Task: estimate the DFT (LDA) result for KMgN3O6 (R3).
Answer: cell volume per atom 11.1 Å³ per atom

Q: What does HSEsol give for Au₂Ge₂BiSb (Pm, no. 6) (uniaxial strain ε = -0.5% along [001]) (remark: doubtful: it relaxed to a cell whose proportions differ from the given one's by over 8%)?
A: The cell volume per atom is 21.9 Å³ per atom.

Task: estimate the DFT (LDA) result for TlSe-type In₀.₅Ga₀.₅Te (under 2 GPa).
Answer: cell volume per atom 26.6 Å³ per atom

Q: What does DFT-r2SCAN give for KAgCu2Br4 (I222)?
A: The cell volume per atom is 28.6 Å³ per atom.

Q: What does MS-B86bl give for Ti₂NbC (C2/m, no. 12)?
A: The cell volume per atom is 14.3 Å³ per atom.

Task: estimate the PET-OMAD-S (machine-learned potential) result for ordered Mg₀.₈Cd₀.₂S (I-4m2, no. 119).
Answer: cell volume per atom 23.0 Å³ per atom

Task: estimate the DFT-HSE06 result for NaPt2Te3 (R-3m).
Answer: cell volume per atom 28.4 Å³ per atom

Task: estimate the MS-B86bl result for Ge₂C (I-4m2, no. 119).
Answer: cell volume per atom 15.2 Å³ per atom

Q: What does DFT-PBEsol give for Mg₂CdO₃ (Immm, no. 71)?
A: The cell volume per atom is 10.7 Å³ per atom.

Task: estimate the rigid-ion Morse (force field) result for thortveitite-type Sc₂Ge₂O₇.
Answer: cell volume per atom 12.6 Å³ per atom

Task: estimate the DFT (LDA) result for ZrGeSb (P4/nmm, no. 129).
Answer: cell volume per atom 20.2 Å³ per atom

Q: What does AM05 give for YZnGa₃ (I4mm, no. 107)?
A: The cell volume per atom is 18.2 Å³ per atom.

Q: What does DFT (LDA) give for Rb₂SO₂F₄ (I4/mmm, no. 139)?
A: The cell volume per atom is 14.6 Å³ per atom.

Q: What does rVV10 give for GaScSeTe₂ (R-3m, no. 166)?
A: The cell volume per atom is 27.8 Å³ per atom.

Q: What does DFT (LDA) give for MgHfPd₂ (Fm-3m, no. 225) (+3% (111) biaxial strain)?
A: The cell volume per atom is 16.7 Å³ per atom.

Task: estimate the BEEF-vdW result for ordered Sn₂Se₁.₅S₁.₅ (P2/m, no. 10).
Answer: cell volume per atom 27.2 Å³ per atom

Experimentally, SbNS2Cl6 (Immm) at ambient pressure has a volume of 26.22 Å³/atom (diffraction).
Q: What does PBEsol+D3 give for SbNS₂Cl₆ (Immm, no. 71) (under 2 GPa)?
A: The cell volume per atom is 22.5 Å³ per atom.

Q: What does DFT-r2SCAN give for Hf2CN4 (P-3m1)?
A: The cell volume per atom is 12.2 Å³ per atom.

Q: What does SevenNet-l3i5 (machine-learned potential) give for In5Ga (C2/m)?
A: The cell volume per atom is 26.3 Å³ per atom.

In the lab, unstrained Sr3V2O8 (R-3m) shows a volume of 14.10 Å³/atom (diffraction).
Q: What does r2SCAN+SOC give for Sr3V2O8 (R-3m) (-1.5% biaxial strain in the (10-10) plane)?
A: The cell volume per atom is 13.8 Å³ per atom.

Task: estimate the DFT-r2SCAN result for PbZn₃S₂Se₂ (Pm, no. 6).
Answer: cell volume per atom 24.2 Å³ per atom

Q: What does DFT-r2SCAN give for BaAgSnSb (Cmcm, no. 63)?
A: The cell volume per atom is 30.1 Å³ per atom.

Q: What does DFT-PBEsol give for LaInGa (P3m1, no. 156)?
A: The cell volume per atom is 25.8 Å³ per atom.

Q: What does HISS give for CsKPdICl₃ (Pm, no. 6)?
A: The cell volume per atom is 36.3 Å³ per atom.